DFT results

With PBEsol, we obtain for Sr3HfTi2O9 (P-3m1) (-3% biaxial strain in the (0001) plane) a lattice constant a of 5.431 Å, a lattice constant c of 7.041 Å, a density of 6.289 g/cm³, a mean distance to the nearest neighbour of 2.086 Å, a shortest distance from Ti to its first shell of neighbours of 1.912 Å and a longest distance from Ti to its first shell of neighbours of 1.942 Å.
Experiment gives ZnS (F-43m) an electron mass of 0.2 m_e (infrared cyclotron resonance in pulsed fields). With r2SCAN, we obtain for 4H-zinc monosulfide (P6₃mc) a mean electron mass of 0.20 electron masses.
With GFN1-xTB (tight binding), we obtain for tetragonal Ga₂InAs₃ (I4̄m2) (-1.2% (001) biaxial strain) a lowest optical phonon at the zone centre (negative if imaginary) of 31.75 cm⁻¹.
Calculations on ScNbO4 (Cmmm) (+2.4% biaxial strain in the (010) plane) with PBE yield a lattice constant a of 6.854 Å, a lattice constant b of 6.828 Å, a lattice constant c of 3.204 Å, a density of 4.471 g/cm³, a mean distance to the nearest neighbour of 2.035 Å and a shortest distance from Nb to its first shell of neighbours of 1.992 Å.
With WC, we obtain for GaAlBi2 (P-4m2) a bulk modulus of 43 GPa.
Calculations on Zn4Te3S (Cm) (P1 order with 46% unlike pairs) with PET-OMAD-S (machine-learned potential) yield an energy relative to the Cm order of -9.386 meV/atom.
With SevenNet-l3i5 (machine-learned potential), we obtain for hexagonal TaN (tantalum(III) nitride) (P6̄m2) (at the lattice parameters of WN) a lowest optical phonon at the zone centre (negative if imaginary) of 396.1 cm⁻¹.
With HSEsol, we obtain for cubic CuK₂SbCl₆ (Fm3̄m) a calculated band gap of 1.6 eV.
With PBE, we obtain for rhombohedral Si₂CGe (R3m) (+3% (0001) biaxial strain) a strain normal to the (0001) plane of -0.987 %.
With rigid-ion Morse (force field), we obtain for monoclinic ZnMg₅O₆ (C2/m) (-1% (001) biaxial strain) an energy relative to the unstrained cell of 2.092 meV/atom and a mean in-plane stress, positive in tension of -3.606 GPa.
With PBEsol, we obtain for rhombohedral ZnMgGe₂O₆ (R3) an energy of formation of -1.9 eV per atom.
Experimentally, Ba2FeMoO6 (Fm-3m) has a = 8.06 Å (double perovskite). With PBE, we obtain for double perovskite barium iron molybdenum oxide a lattice constant a of 8.131 Å, a density of 6.455 g/cm³, a mean distance to the nearest neighbour of 2.158 Å, a shortest distance from O to its first shell of neighbours of 1.960 Å and a longest distance from O to its first shell of neighbours of 2.106 Å.
Calculations on α-PbO2-type tin(IV) oxide (-0.75% [100] uniaxial strain) with PET-OMat-S (machine-learned potential) yield an energy relative to the unstrained cell of 0.295 meV/atom and a uniaxial stress, positive in tension of -1.000 GPa.
Calculations on trigonal Ni₂FeO₃ (P3̄m1) (+1.6% biaxial strain in (101̄0), no Poisson relaxation) with r2SCAN+rVV10 (remark: not the ground state) yield a density of states within about 0.2 eV of the Fermi level of 0.467 states/eV per atom, a spin polarisation near the Fermi level of -100 % and a largest spin moment on one atom of 3.741 μB.
Experiment gives unstrained TiB (Pnma) a Young's modulus of 467 GPa. Calculations on cubic titanium monoboride (at the lattice parameters of TiC) with PBEsol yield a density of states within about 0.2 eV of the Fermi level of 0.517 states/eV per atom, a mean Fermi velocity of 6.327 10⁵ m/s, a shear modulus (Hill average) of 113.2 GPa, a Young's modulus (Hill average) of 301.5 GPa, an elastic constant C11 of 697.5 GPa and an elastic constant C12 of 98.90 GPa.
With PBEsol, we obtain for rhombohedral NiCoW₄ (R3̄m) a density of states within about 0.2 eV of the Fermi level of 1.092 states/eV per atom, a spin polarisation near the Fermi level of -4.79 % and a largest spin moment on one atom of 0.621 μB.
Measurements on Na3As (P63/mmc) find a volume of 25.17 Å³/atom (diffraction). Calculations on cubic Na₃As (trisodium arsenide) (Fm3̄m) with PBE+D3 yield a volume of 22 Å³ per atom.
With GFN1-xTB (tight binding), we obtain for hexagonal ZrSe₂ (zirconium(IV) selenide) (P6₃/mmc) (remark: doubtful: it relaxed to a cell whose proportions differ from the given one's by over 8%) a density of states within about 0.2 eV of the Fermi level of 0.356 states/eV per atom and an energy relative to the P42/nmc structure of 124.2 meV/atom.
In the lab, AgCuS (Pmc21) shows a volume of 17.58 Å³/atom (13 K, diffraction). With PBEsol, we obtain for tetragonal AgCuS (copper silver sulfide) (P4/nmm) a volume of 15 Å³ per atom.
Calculations on tetragonal TaRuBa₂O₆ (P4/mmm) (+3% biaxial strain in (001), no Poisson relaxation) with PBEsol yield a density of states within about 0.2 eV of the Fermi level of 0.305 states/eV per atom, a spin polarisation near the Fermi level of -36.77 %, a largest spin moment on one atom of 1.004 μB, an energy relative to the unstrained cell of 30.76 meV/atom and a mean in-plane stress, positive in tension of 11.53 GPa.
Calculations on Hg5S2Se2Te (I-4m2) with Stillinger-Weber (force field) (remark: without LO-TO splitting) yield a top optical phonon of 339 cm⁻¹.
With PBE, we obtain for Si2N2O (Cmc21) (-1.5% biaxial strain in the (010) plane) (remark: doubtful) a hole mass (harmonic mean over directions) of 2.842 m_e and an energy relative to the unstrained cell of 5.731 meV/atom.
When GaCuSeTe (I-42d) is measured, the band gap is 1.4 eV (film, optical transmittance and reflectance). Calculations on orthorhombic GaCuSeTe (I2₁2₁2₁) (+1% (001) biaxial strain) with HSE06+D3(BJ)-ATM yield a calculated band gap of 1.3 eV.
When unstrained GaN (P63mc) is measured, the volume is 11.52 Å³/atom (diffraction). With GFN1-xTB (tight binding), we obtain for wurtzite gallium mononitride (-1% [0001] uniaxial strain) a volume of 13 Å³ per atom.
With r2SCAN, we obtain for ferric orthophosphate-II (non-spin-polarized) a calculated band gap of 0.0 eV.
Calculations on LaBi2 (Cmmm) with PBEsol yield a density of 9.981 g/cm³, a mean distance to the nearest neighbour of 3.317 Å, a lattice constant a of 4.678 Å, a lattice constant b of 16.99 Å, a lattice constant c of 4.662 Å and a mean distance from the Bi site to its 12 nearest neighbours of 3.555 Å.
Calculations on trigonal S (elemental sulfur) (P3₂21) with r2SCAN+D3(BJ) yield a lowest optical phonon at the zone centre (negative if imaginary) of 20.85 cm⁻¹.
With PBEsol, we obtain for an ultrathin sheet of WSSe (in-plane ε_xx = ε_yy = +1.6%) an energy relative to the unstrained cell of 7.501 meV/atom and a mean in-plane stress, positive in tension of 2.532 N/m.
Calculations on monoclinic SnSi₂ (C2/m) with PET-OMat-S (machine-learned potential) yield a volume of 25 Å³ per atom.
With PBE, we obtain for LiBiO3 (R-3c) (remark: doubtful: it includes the strain energy of another functional's geometry) an energy of formation of -1.1 eV per atom.
Calculations on an ultrathin sheet of Sb₂Se₂Te (in-plane ε_xx = ε_yy = +1.5%) with PBEsol yield a mean electron mass of 0.10 electron masses.
Calculations on K3Cu3As2 (R-3m) (-3% biaxial strain in the (0001) plane) with r2SCAN yield a volume of 24 Å³ per atom.